Simulation summary

We ran r²SCAN+DMFT at 600 K with a fixed double counting on Bi2Fe (I4/mcm, #140) and found that its relative change in resistivity for a tenfold reduction in the assumed scattering rate is 5 %, its thermoelectric power factor S²σ of the paramagnetic phase at 600 K from DMFT is 0.0 μW/(cm K²) and its electronic contribution to the thermal conductivity of the paramagnetic phase at 600 K (DMFT) is 12.5 W/m·K.
We ran r²SCAN on DyAlGe (Cmcm) (remark: 4f moments left out) and found that its net magnetization is 0.0 μB/atom.
We ran r²SCAN on CdMg2O3 (P-3m1, #164) and found that its lattice thermal conductivity along the most conductive direction at 300 K (BTE, r2SCAN) is 11.66 W/m·K.
We ran r²SCAN+U on NaGdCu6O8 (Pm-3) and found that its E_form is -1.3 eV atom⁻¹.
When TlSm2Te (010) (Cmcm, #63) is calculated with r²SCAN, the workfunction is 3.4 eV.
We ran r²SCAN+U+rVV10 on HfMnCl6 (P-31c, #163) (remark: without scattering by spins) and found that its lattice thermal conductivity along the a axis at 300 K from the Boltzmann transport equation with r2SCAN+U is 1.76 W/m·K, its r2SCAN+U phonon thermal conductivity in the b direction at 300 K from the Boltzmann transport equation is 1.76 W/m·K, its lattice thermal conductivity along the c axis at 300 K (BTE, r2SCAN+U) is 0.59 W/m·K, its average lattice thermal conductivity of the isotopically pure crystal at 300 K (BTE, r2SCAN+U) is 1.38 W/m·K and its lattice thermal conductivity κl along the highest-conductivity direction at 300 K, calculated using r²SCAN+U with a dispersion correction is 1.8 W/m·K.
We ran r²SCAN+rVV10 on ThYAs2 (I41/amd, #141) and found that its calculated band-gap energy is 0.0 eV.
When MgC2O4 (P21/c, #14) is calculated with HSE, the calculated smallest direct gap is 5.30 eV.
We ran r²SCAN, harmonic on PtZnF6 (R-3, #148) and found that its square root of the one-axis MSD of fluorine atoms at 298 K calculated with the r²SCAN functional is 0.115 angstrom.
We ran a photodiode's simulation (drift-diffusion, with HSE06's gap and AMSET on r²SCAN's bands) on Sr2CaB2O6 (C2/m, #12) and found that its photodiode 3 dB bandwidth is 1.582 GHz, its bandwidth × quantum efficiency is 0.05 GHz, its photodiode saturation current density is 799.7 A/cm² and its quantum efficiency η at λ = 213 nm is 3 %.
When LaCoSi2 (Cmcm) is calculated with r²SCAN, the volumetric mass density is 5.87 g cm⁻³, the energy relative to competing phases is 27 meV per atom and the density of states at the Fermi level is 0.53 per eV per atom.
We ran r²SCAN+rVV10 on ZnSr2GeSi2 (Pmm2, #25) and found that its shear elastic modulus is 45 GPa and its elastic modulus is 108 GPa.
We ran r²SCAN on MgCuCsS2 (I-4m2, #119) and found that its volumetric mass density is 3.99 g cm⁻³, its energy relative to competing phases is 8 meV per atom and its E_coh is 3.65 eV atom⁻¹.
We ran r²SCAN on BaSr2IrO5 (Immm) and found that its bulk modulus B is 124 GPa.
We ran vdW-DF3-opt2 on 1T-TaTe2 (P-3m1, #164) and found that its calculated band-gap energy is 0.0 eV. In the lab, TaTe2 (C2/m) shows a band gap of 0 eV (metallic, no gap).
We ran r²SCAN on Ni2LaGeAs (P4/nmm, #129) and found that its r2SCAN square-wire resistivity ρ (w = 8 nm, T = 300 K, any SOC correction included) is 36.9 micro-ohm cm, its Drude momentum relaxation time of electrons at 300 K in r2SCAN, with any spin-orbit coupling correction included is 9.9 fs, its Ziman resistivity ρe-ph at T = 77 K (r²SCAN plus SOC correction, if any) is 4.64 micro-ohm cm, its plasma energy ħω_p (r2SCAN) is 4.41 eV, its temperature coefficient of the phonon-limited resistivity at 300 K (r2SCAN, with any spin-orbit correction) is 0.353 % per K and its r2SCAN electrical resistivity anisotropy ratio (max/min, including any SOC correction) is 1.44.
We ran r²SCAN on Ni4ZrMg (F-43m, #216) and found that its volumetric mass density is 7.39 g cm⁻³, its energy relative to competing phases is -36 meV per atom, its E_coh is 4.72 eV atom⁻¹ and its density of states at the Fermi level is 0.49 per eV per atom.
When ZrHf3O (Cm, #8) is calculated with r²SCAN, the E_form is -1.1 eV atom⁻¹.
We ran phonons alone in PBEsol, at 300 K on CuNbSi2 (P4/nmm, #129) and found that its electron mean free path at 300 K is 19.5 nm.
When CF4 phase II (20-1) is calculated with r²SCAN+rVV10, the surface formation energy is 0.1 J/m².
We ran r²SCAN on Fe4Hf4Ge7 (I4/mmm, #139) and found that its bulk modulus B is 140 GPa.
When MgHg4Te5 (R3m) is calculated with r²SCAN+rVV10, the V/N is 35 Å3/atom.
When double perovskite TiMgLa2O6 is calculated with r²SCAN, the volumetric mass density is 6.07 g cm⁻³, the energy relative to competing phases is -29 meV per atom and the E_coh is 6.69 eV atom⁻¹.
We ran DD-r²SCANH with spin-orbit coupling on Ge4SiS6 (Cc, #9) and found that its DD-r²SCANH Eg(min. direct) − Eg(fundamental) is 0.15 eV.